{"formula": "ReB2-type WB2", "xc": "DFT-r2SCAN", "volume [Å³/atom]": 9.5, "lab value": "WB2 (P6/mmm): volume 8.03 Å³/atom (diffraction)"}
{"formula": "LiFeO3", "sg": "Fddd", "xc": "r2SCAN+U", "volume [Å³/atom]": 9.5}
{"formula": "Na2PdF4", "sg": "P2_1/c", "xc": "DFT-r2SCAN", "volume [Å³/atom]": 13.4}
{"formula": "Nb2CO", "sg": "R-3m", "xc": "DFT-PBE", "volume [Å³/atom]": 11.6}
{"formula": "CaGe", "sg": "Cmcm", "xc": "DFT-r2SCAN", "volume [Å³/atom]": 24.6}
{"formula": "Cu2ZnGa2S5", "sg": "C222", "xc": "DFT-r2SCAN", "volume [Å³/atom]": 18.8}
{"formula": "Ho4GeO4", "sg": "Cmmm", "xc": "DFT-PBE", "volume [Å³/atom]": 20.2}
{"formula": "MgTiCo2", "sg": "Fm-3m", "xc": "DFT-PBE", "volume [Å³/atom]": 13.1}